First-principles data

Calculations on tetragonal CHfSiZr (P4/mmm, no. 123) with AM05 yield a computed electronic band gap of 0.0 eV.
As measured, Cl6Rb2Sn (Fm-3m) at ambient pressure has an optical gap of 4.42 eV (powder, diffuse reflectance). Calculations on vacancy-ordered double perovskite Cl6Rb2Sn (at 2 GPa) with GW (G0W0@PBE) yield a computed electronic band gap of 4.8 eV.
Experiment gives BeS (F-43m) at ambient pressure a band gap of 5.5 eV. Calculations on zinc-blende BeS (F-43m) (at 12 GPa) with DFT (PBEsol) yield a computed electronic band gap of 2.7 eV.
Calculations on trigonal AlGaN3Sc (P3m1, no. 156) (on the lattice of ScInAlN3) with PBE0 yield a computed electronic band gap of 3.3 eV.
Measurements on ZnTe (cubic, F-43m) at ambient pressure find a band gap of 2.26 eV (300 K). With DFT-LDA, we obtain for ZnTe (F-43m) (at 1.5 GPa) a computed electronic band gap of 1.5 eV.
In the lab, unstrained KO3Ta (Pm-3m) shows a band gap of 3.42 eV. Calculations on cubic KO3Ta (Pm-3m, no. 221) (-1.2% biaxial strain in the (001) plane) with DFT (PBE) yield a computed electronic band gap of 2.1 eV.
With DFT-LDA, we obtain for tetragonal C2HfTi (I41/amd, no. 141) a computed electronic band gap of 0.0 eV.
Calculations on rhombohedral C2NbTa (R-3m, no. 166) with rev-vdW-DF2 yield a computed electronic band gap of 0.0 eV.